First-principles data

Crystal; Symmetry; System; observed; Functional; Remark; Result
Cu3PSe4 (copper selenophosphate); I-42m, #121; -; -; PBEsol; -; "unit-cell edge length a 5.465 Å; c 10.77 Å; mass per unit volume 5.551 g cm⁻³; mean NN distance 2.327 Å"
In2CuAgSe4; I-42m, #121; -; -; LDA; doubtful: it includes the strain energy of another functional's geometry; formation energy from the elements -0.4 eV atom⁻¹
benzene I (C6H6); -; +2.25% (010) biaxial strain, out-of-plane dimension fixed; unstrained C6H6 (Pbca): optical gap = 4.7 eV (lowest singlet exciton); HSE06+D3(BJ); doubtful: the cell isn't fully relaxed; theoretical band gap E_g 5.5 eV
LuSeO3F; P-1; -1% biaxial strain in the (001) plane; -; PET-OMat-S (machine-learned potential); -; cell volume per atom 16 Å³ per atom
SnCoIrMn; F-43m, #216; -; -; MS0; -; formation energy from the elements -0.4 eV atom⁻¹
Ta3ZrC4; Pm-3m, #221; at the lattice parameters of Ta3MoC4; -; r²SCAN; -; "mean NN distance 2.222 Å; average distance from the Zr site to its 6 nearest neighbors 2.222 Å"
Ga2NiHf6; P-62m, #189; ε_[0001] = -1.5%, uniaxial; -; r²SCAN; -; "density of electronic states g(E) within roughly 0.2 eV on either side of the Fermi level 0.905 states/eV per atom; σ_uniaxial (tensile > 0) -2.707 GPa"
Ba6Zn2AgIn3; Immm; -; -; r²SCAN; -; "mass per unit volume 5.312 g cm⁻³; mean NN distance 3.605 Å; average distance from the Ag site to its 8 nearest neighbors 3.613 Å"
NbWMo2Rh2; Imm2; -; -; SevenNet-l3i5 (machine-learned potential); without LO-TO splitting; ω_max(Γ) 338 1/cm
Pt7Y; Fm-3m, #225; -; -; HSE06; doubtful; density of electronic states g(E) within roughly 0.2 eV on either side of the Fermi level 0.714 states/eV per atom
C6H18Cr2N12; R-3, #148; at 2 gigapascals; -; HSE06; -; largest atomic spin magnetic moment 2.717 μB
C18H12N4; P-1; at 1 GPa; -; r2SCAN+D3(BJ); doubtful; hole effective mass m_h* harmonically averaged over directions 0.628 mₑ